DFT results

Compound  Symmetry  Theory  Remark  Atomic volume [Å³/atom]  lab value
cadmium telluromolybdate  P-42_1m  revTPSS  -  14.2  volume = 14.07 Å³/atom (293 K, diffraction)
KTA (KTA)  -  HSEsol  -  14.2  volume = 14.56 Å³/atom (diffraction)
lanthanum hexaboride  Pm-3m  vdW-DF2  -  10.5  volume = 10.26 Å³/atom (diffraction)
demicheleite-(I) (bismuth thioiodide)  Pnma  r²SCAN  -  32.8  volume = 29.62 Å³/atom (diffraction)
hafnium germanate  I4_1/a  PBE0  -  10.3  volume = 10.34 Å³/atom (diffraction)
HoB2  P6/mmm  vdW-DF3-opt2  -  11.8  volume = 11.85 Å³/atom (diffraction)
CoPS3  C2/m  AM05  it relaxed far from the starting structure  26.9  -
orthorhombic palladium disulfide  Pbca  HSE  -  22.1  volume = 18.99 Å³/atom (diffraction)
corundum (aluminium oxide)  -  PBEsol, at 300 K with vibrations, on the crystal relaxed again in that  -  8.7  volume = 8.47 Å³/atom (diffraction)
TlAsSe2  P2_1/c  revPBE  it relaxed far from the starting structure  42.6  volume = 27.29 Å³/atom (293 K, diffraction)
olivine-type cadmium orthogermanate  Pnma  GGA-PBE  -  14.3  volume = 13.54 Å³/atom (diffraction)
CrAs  Pnma  optB86b-vdW  -  15.1  volume = 15.57 Å³/atom (diffraction)
L12 YPd3  Pm-3m  vdW-DF3-opt2  -  17.1  volume = 16.83 Å³/atom (diffraction)
NdScO3  Pnma  GGA-PBE  -  13.2  volume = 12.91 Å³/atom (diffraction)
type-I clathrate Au3Ba4Ge20  -  LAK  -  24.9  volume = 23.32 Å³/atom (diffraction)
Heusler SnVFe2  -  rVV10  -  13.8  volume = 13.23 Å³/atom (diffraction)
In2Zn2S5  R3m  r²SCAN+D3  -  21.7  volume = 22.00 Å³/atom (diffraction)
wurtzite CdSe  P63mc  PET-OMATPES (a learned potential that was trained on r²SCAN), at its own relaxed structure and not DFT's  -  29.0  volume = 28.05 Å³/atom (diffraction)
B2 RhGa  Pm-3m  LAK  -  14.1  volume = 13.55 Å³/atom (diffraction)
CsCl-type AgLa  -  r²SCANh  -  28.0  volume = 26.58 Å³/atom (diffraction)
Cs2TlAgBr6  Fm-3m  HSE  -  35.4  -
hetaerolite (zinc manganese oxide)  -  rVV10  -  11.2  volume = 10.80 Å³/atom (diffraction)
InYBa2Te5  Cmc2_1  LAK  -  39.3  volume = 35.49 Å³/atom (153 K, diffraction)
rock-salt YbS  Fm-3m  r²SCAN+D4  -  21.2  volume = 22.87 Å³/atom (diffraction)